[PBEsol] tetragonal SrHfO3 (I4/mcm), -1.5% uniaxial strain along [110]: volume = 13 A^3/atom
[HSE06] Ni2AgCu5 (Pmm2): computed band gap Eg = 0.0 eV
[PBEsol] SrCu2PbSb2 (P-3m1): elastic tensor component C33 = 62.45 GPa, elastic tensor component C44 = 31.03 GPa, Hill-averaged Poisson ratio = 0.286, longitudinal wave velocity of the polycrystalline aggregate = 3.576 km s⁻¹, aggregate shear-wave velocity VS = 1.959 km s⁻¹, θD from elastic constants = 223.8 K
[PBEsol] NaFeF3 (Cmcm), +2% uniaxial strain along [010], other dimensions held: mean distance to the closest neighbouring atom = 2.117 angstrom, shortest Fe nearest-neighbour distance = 2.031 angstrom, longest Fe bond length in the first coordination shell = 2.096 angstrom
[GW (G0W0 from PBEsol)] Li2RhGa (F-43m), biaxial ε∥ = +2.4%, (001) plane: computed band gap Eg = 0.0 eV
[HSE06] ScTiPbN (P-3m1) (remark: without LO-TO splitting): highest-frequency Γ mode without LO–TO splitting = 552 cm^-1
[MACE-MPA-0 (machine-learned potential)] ordered ZnSe0.125Te0.875 (Pmm2) (remark: without LO-TO splitting): highest-frequency Γ mode without LO–TO splitting = 193 cm^-1
[GLLB-SC] MgCdZnTe3 (P63mc): computed band gap Eg = 1.7 eV
[r2SCAN] Ir4HgTl3 (P4/mmm): ρ = 18.52 g cm⁻³, mean distance to the closest neighbouring atom = 2.860 angstrom, lattice parameter a = 4.397 angstrom, unit cell dimension c = 7.340 angstrom, avg. 1NN shell distance (Tl site) = 2.948 angstrom
[vdW-DF2] MgInCoCl6 (P312): direction-averaged hole mass mh (harmonic mean) = 0.476 m0
[MACE-MPA-0 (machine-learned potential)] CuHgAlTe3 (Cm): formation energy per atom = -0.3 eV atom⁻¹
[PBEsol] Ga2AlB2P5 (R3m), R3m chemical order, 29% hetero-pairs: ΔE relative to the R3m ordered structure (14% unlike pairs) = 6.817 meV/atom
[SCAN] Ti3Co3Ge2Si (P-62m) (remark: doubtful: it includes the strain energy of another functional's geometry): formation energy per atom = -0.7 eV atom⁻¹
[PBE0] Cd2LuSbO6 (C2/m): computed smallest valence-to-conduction band gap at the same k-point = 3.894 eV, median optical transition energy E_med = 10.88 eV
[MACE-MPA-0 (machine-learned potential)] hexagonal perovskite barium nickelate: volume = 14 A^3/atom; vs experiment: volume 13.20 Å³/atom (diffraction)
[vdW-DF2] Al5N3As2 (C2): me* = 0.33 m0
[PBEsol] Pb2SnHgSe4 (P2/m): density of electronic states g(E) within roughly 0.2 eV on either side of the Fermi level = 0.153 states/eV per atom
[HSE06] Na2LaReN4 (I-4): computed smallest valence-to-conduction band gap at the same k-point = 2.905 eV
[B3PW91] CHI3 (P6_3), external pressure of 8 GPa: computed smallest valence-to-conduction band gap at the same k-point = 2.892 eV
[PBEsol] VFeCoGa (F-43m), uniaxial strain ∥ [001]: -0.8%: ρ = 8.614 g cm⁻³, mean distance to the closest neighbouring atom = 2.452 angstrom, shortest V nearest-neighbour distance = 2.452 angstrom, longest V bond length in the first coordination shell = 2.452 angstrom, mean transverse strain ε_trans = 0.359 %
[GLLB-SC] lead sulfide (P6_3mc), biaxial ε∥ = +1%, (0001) plane: direction-averaged hole mass mh (harmonic mean) = 0.558 m0; vs experiment: unstrained PbS (halite, Fm-3m): hole mass 0.1 m_e (density-of-states)
[r2SCAN+D3(BJ)] C22F14 (C2/m), at 2 GPa: computed band gap Eg = 2.3 eV; vs experiment: C22F14 (P21/c): band gap 2.5 eV (film, 10 nm)
[r2SCAN] lead telluride (P6_3mc), keeping the HgTe lattice: computed band gap Eg = 0.6 eV; vs experiment: unstrained PbTe (phase not stated): band gap 0.31 eV (300 K, at L point)
[PBEsol] zinc tantalate (C2), biaxial ε∥ = +1.2%, (001) plane: direction-averaged hole mass mh (harmonic mean) = 1.898 m0, strain energy = 2.631 meV/atom, mean biaxial stress (tension positive) = 3.085 GPa